Q: What does PBEsol+D3(BJ) give for Zn4MgO5 in C2/m, monoclinic (remark: doubtful: it includes the strain energy of another functional's geometry)?
A: The formation energy is -1.7 eV per atom.

Q: What does r2SCAN+D3(BJ) give for Al2TeS2 in Cc, monoclinic (remark: doubtful: it includes the strain energy of another functional's geometry)?
A: The formation energy is -1.0 eV per atom.

As measured, BaSi2 (P-3m1) has a volume of 25.20 Å³/atom (diffraction).
Q: What does LDA give for cubic barium disilicide?
A: The mean atomic volume is 24 Å³/atom.

Q: What does r2SCAN-L give for BiNaK2 in P63/mmc, hexagonal (remark: doubtful: the gap is so narrow that the bands may be inverted)?
A: The CBM effective mass is 0.08 m_0.